First-principles data

formula	space group	system	theory	remark	result	lab value
arsenic dioxide	#62	-	r2SCAN+D4	-	formation energy -1.28 eV/atom	As2O4 (phase not stated): formation enthalpy -734.8 kJ/mol (298 K)
magnesium zirconate	#155	-	r2SCAN+rVV10	-	bulk modulus 166 GPa	-
Mg4Ti5OsO16	#1	(001) slab	DFT-r2SCAN	may be polar	surface energy 1.06 J/m2	-
Sc2PdAg	#123	-	DFT-r2SCAN	-	surface energy of the lowest termination of the easiest face 1.30 J/m²; work function of the lowest termination of the easiest face 4.06 eV	-
ZrGaGe	#141	-	DFT-r2SCAN	-	formation energy -0.60 eV/atom	-
Na3Fe3TiO8	#10	start: r²SCAN	G₀W₀@r2SCAN	-	band gap by G0W0 from r2SCAN 2.84 eV; least direct gap within one spin by G0W0 from r2SCAN 2.87 eV; splitting of the conduction edge between the spins by G0W0 from r2SCAN 0.00 eV; splitting of the valence edge between the spins by G0W0 from r2SCAN 0.00 eV	-
CsPrHgSe3	#63	-	r2SCAN+rVV10	-	density 6.06 g/cm³; energy above competing phases -14 meV/atom	density 6.153 g/cm³ (orthorhombic, 153 K, calculated from X-ray cell)
spinel ZnV2O4	-	(210) slab	DFT-r2SCAN	-	surface energy 1.69 J/m2	-
Dy2RuGe2	C2/m	(20-1) surface	DFT-r2SCAN	-	surface energy 1.01 J/m2	-
Ti3MoB4	Amm2	-	a learned potential, on slabs that it relaxed and DFT didn't	-	mean surface energy of the equilibrium shape, from slabs that a learned potential relaxed and DFT didn't 3.49 J/m²; share of the equilibrium shape on its main form of face, from slabs that a learned potential relaxed and DFT didn't 36 %; flatness of the equilibrium shape, from slabs that a learned potential relaxed and DFT didn't 1.049; elongation of the equilibrium shape, from slabs that a learned potential relaxed and DFT didn't 1.04; sphericity of the equilibrium shape, from slabs that a learned potential relaxed and DFT didn't 0.96	-
MgAlSiN3	Cc	-	DFT-r2SCAN	-	shear modulus 116 GPa; Young's modulus 290 GPa	-
Ca2Pd2Al	C2/c	-	DFT (LDA)	-	magnetic moment 0.00 μB/atom	-
triclinic CaSi2O5	-	-	r2SCAN+rVV10	-	volume 10.2 Å³/atom	CaSi2O5 (C2/c): volume 10.00 Å³/atom (diffraction)
Sn3SbSe6	#11	(10-3) slab	r2SCAN+rVV10	perhaps lowered by a distortion	surface energy 0.23 J/m2	-
Sc4V23FeGe24	#5	(110) slab	DFT-PBEsol	-	surface energy 2.03 J/m2	-
Ag3BiSe4	P2/c	-	r2SCAN+rVV10	-	density 7.37 g/cm³; energy above competing phases 94 meV/atom; cohesive energy 2.98 eV/atom	-
Ba3Ga4O9	#2	(100) slab	DFT-r2SCAN	-	ionization potential 4.76 eV	-
uranium tetraboride	#127	-	r2SCAN+rVV10	-	largest atomic moment 1.82 μB; magnetisation 0.00 T; size of the spin polarisation at Fermi level 0.00 %; lead of parallel spins over the best other order -45 meV per magnetic atom	-
Hg2ZnTe3	#9	-	DFT-HSE06	-	calculated least direct gap 0.66 eV	-
Ni2SnTe2	#194	-	r2SCAN+rVV10	-	elongation of the equilibrium shape 1; flatness of the equilibrium shape 3.01; share of the equilibrium shape on its main form of face 55 %; mean surface energy of the equilibrium shape 0.56 J/m²; formation energy of a 5 nm particle -0.172 eV per atom; sphericity of the equilibrium shape 0.77	-
NaTmTe2	R-3m	-	DFT-PBEsol	-	PBEsol gap of the bands other than f, at the valence in the Hubbard-I limit 1.0 eV	-
CsCd(NO3)Cl2	#194	-	r2SCAN+rVV10	-	electrons' distance to the next band at their edge 0.09 eV; holes' least distance to the next band, among the states near their edge 0.00 eV; hole mass in the lightest direction 25.22 mₑ; hole mass in the heaviest direction 29.42 mₑ; distance from the holes' edge to the other spin's 0.00 eV; holes' distance to the next band at their edge 0.00 eV	-
Mn2CoAl	F-43m	(110) surface	DFT-r2SCAN	-	adsorption energy of H by r2SCAN -0.72 eV; adsorption energy of S by r2SCAN -2.57 eV; adsorption energy of H less that of S by r2SCAN 1.84 eV	-
CaAl2O4	P4122	-	DFT-r2SCAN	-	formation energy -3.15 eV/atom	CaAl2O4 (orthorhombic): formation enthalpy -2326 kJ/mol, or -3.444 eV/atom
KCuPdSe5	#11	-	DFT-r2SCAN	-	volume 24.9 Å³/atom	-
Li2BaMg2Ge2	#166	-	r2SCAN+rVV10	-	volume 22.6 Å³/atom	volume 22.88 Å³/atom (298 K, diffraction)
ScAlO3 perovskite	Pnma	-	DFT-HSE06	-	calculated least direct gap 6.74 eV	-
BaCdAsF	#129	-	r2SCAN+rVV10	-	formation energy -2.12 eV/atom	-
Be2GeSiN4	#82	Sb_Ge	r2SCAN, against HSE06's band edges	-	defect's donor level, below the conduction-band bottom 1.03 eV; defect's deepest level, from the nearer band edge 1.03 eV	-
Ir2AsO6	#12	-	r2SCAN+rVV10	the magnetic order is undecided	magnetic moment 0.08 μB/atom	-
Ti2Mn4Al3	I4/mmm	-	DFT-r2SCAN	-	shear modulus 53 GPa; Young's modulus 131 GPa	-
HfTiRe	#74	-	DFT-r2SCAN	-	formation energy -0.38 eV/atom	-